Calculated properties

formula, space group, functional, calculated bandgap [eV], expt.
ScLiCs₂Br₆, "P-3m1, no. 164", HSE, 4.45, -
InAgCs₂Br₆, "P4/mmm, no. 123", HSEsol, 0.69, "InAgCs2Br6 (Fm-3m): optical gap 2.36 eV (powder, diffuse reflectance)"
Si, "P2₁/m, no. 11", r²SCAN, 1.06, "Si (adamantine, Fd-3m): band gap 1.12 eV (300 K)"
Cu₃K₂RbP₂, "R-3m, no. 166", HSEsol, 2.01, -
CuSBr, P21/c, HSE, 0.76, -
La₃Br₇, "Im-3m, no. 229", r2SCAN+U, 0.00, -
wurtzite-stannite Cu2CdGeS4, Pmn21, DD-r2SCANH with spin-orbit coupling, 1.68, band gap 2.05 eV (orthorhombic)
Cr₂BC, "Cmcm, no. 63", r²SCAN, 0.00, -
Sc₂Gd₂Ba₃O₉, "R32, no. 155", GGA-PBE, 3.00, -
LaIrSbO, P4/nmm, r²SCAN, 0.00, -
Ga₃Ir, "P4₂/mnm, no. 136", HSE, 0.17, -
KCo4S4, I4/m, r²SCAN, 0.00, -